DFT results

B3LYP predicts that delafossite CuGaO<sub>2</sub> has a volume of 11.3 Å³ per atom. When CuGaO2 (R-3m) is measured, the volume is 11.32 Å³/atom (diffraction). HSE06 with spin-orbit coupling predicts that ZrSeS in No. 156 (geometry optimized at the r²SCAN+rVV10 level) has a theoretical least direct gap of 1.91 eV. PBE gives mullite-type Bi<sub>2</sub>Ga<sub>4</sub>O<sub>9</sub> an isotropic shear modulus of 49.1 GPa, an isotropic Young's modulus of 124 GPa, an isotropic Poisson's ratio of 0.259, an elastic constant C11 of 121 GPa, an elastic constant C12 of 61.1 GPa and an elastic constant C13 of 47.9 GPa. r²SCAN gives hcp Y a net magnetic moment of 0.69 μB per atom. RPA predicts that α-CaH<sub>2</sub> (based on the r2SCAN crystal structure) has a formation energy of -0.64 eV per atom. When it is measured, the formation enthalpy is -186.2 kJ/mol, or -0.6433 eV/atom (298 K). r2SCAN+rVV10 predicts that RbSc(SeO<sub>3</sub>)<sub>2</sub> in No. 186 has a formation energy of -1.93 eV per atom. PBEsol gives K<sub>2</sub>Mn(SO<sub>4</sub>)<sub>2</sub>·2H<sub>2</sub>O in No. 2 a volume of 11.8 Å³ per atom. In the lab, K2Mn(SO4)2·2H2O (P-1) shows a volume of 11.94 Å³/atom (diffraction). r2SCAN+D3 gives Tl4CdI6 in P4/mnc a formation energy of -0.74 eV per atom. revTPSS gives gahnite (ZnAl<sub>2</sub>O<sub>4</sub>) an elastic constant C33 of 284 GPa, an elastic constant C44 of 136 GPa and an elastic constant C66 of 136 GPa. Measurements on it find a C44 of 139 GPa (spinel, single crystal, 298 K, Brillouin scattering). LDA predicts that Ti<sub>2</sub>AlN in No. 194 has a bulk modulus of 174 GPa. Measurements on it find a bulk modulus of 169 GPa (MAX phase). LDA gives low-temperature GeS<sub>2</sub> in No. 43 a formation energy of -0.32 eV per atom. When GeS2 (P21/c) is measured, the formation enthalpy is -125 kJ/mol (at 298 K, by fluorine bomb calorimetry). HSE06 gives BiCuOSe in No. 129 a bulk modulus of 86 GPa. Experiment gives it a bulk modulus of 83 GPa (powder, synchrotron XRD in diamond anvil cell).